trigonal CaCd2As2 (P-3m1, no. 164)
functional: PET-OMAD-S (machine-learned potential)
cell volume per atom: 23.5 Å³ per atom
experiment: volume 23.99 Å³/atom (diffraction)